DFT results

Task: estimate the AM05 result for Zr2N2Te in P63/mmc (at 5 GPa).
Answer: atomic volume 15.8 Å³/atom

Q: What does DFT (r2SCAN) give for Al4SiGe3P4 in Cm (+1% biaxial strain in the (001) plane)?
A: The atomic volume is 21.5 Å³/atom.

Task: estimate the DFT-PBEsol result for LaZn in Pm-3m.
Answer: atomic volume 25.1 Å³/atom
In experiments on it, the volume is 26.37 Å³/atom (diffraction).

Task: estimate the r2SCAN+rVV10+SOC result for As4GeHg2Si in I-4.
Answer: atomic volume 24.2 Å³/atom

Task: estimate the DFT-PBEsol result for Ga2O3 (gallium oxide) in Ia-3 (pressure: 6 GPa).
Answer: atomic volume 9.7 Å³/atom
In experiments on Ga2O3 (C2/m) at ambient pressure, the volume is 10.44 Å³/atom (273 K, diffraction).

Task: estimate the GFN1-xTB (tight binding) result for ordered W0.25Mo0.75Se2 in P-6m2 (uniaxial strain ∥ [11-20]: +0.75%) (remark: doubtful: it relaxed to a cell whose proportions differ from the given one's by over 8%).
Answer: atomic volume 19.8 Å³/atom

Q: What does DFT (r2SCAN) give for ordered Hf1.5Zr0.5N in Amm2?
A: The atomic volume is 15.6 Å³/atom.

Q: What does vdW-DF3-opt1 give for Zn4SSeTe2 in I-42m?
A: The atomic volume is 24.4 Å³/atom.

Q: What does MACE-MPA-0+D3(BJ) (machine-learned potential) give for C6N6O3 in P63/m?
A: The atomic volume is 14.1 Å³/atom.

Task: estimate the vdW-DF-C09 result for GaSb (gallium antimonide) in Fm-3m.
Answer: atomic volume 24.1 Å³/atom

Task: estimate the DFT-PBEsol result for Al2GaN3 in P-3m1 (pressure: 4 GPa).
Answer: atomic volume 8.5 Å³/atom

Task: estimate the vdW-DF3-opt2 result for PbSn3Te4 in Cmmm.
Answer: atomic volume 32.7 Å³/atom

Q: What does MACE-MPA-0 (machine-learned potential) give for CuFe2Pd4Pt in Cmmm?
A: The atomic volume is 14.4 Å³/atom.

Task: estimate the HSE06+D3(BJ) result for SSnTe in R-3m.
Answer: atomic volume 25.4 Å³/atom

Task: estimate the DFT (r2SCAN) result for NiAs-type aluminum phosphide.
Answer: atomic volume 16.0 Å³/atom

Task: estimate the DFT-PBEsol result for Cd2CsNaSb2 in P-3m1.
Answer: atomic volume 31.5 Å³/atom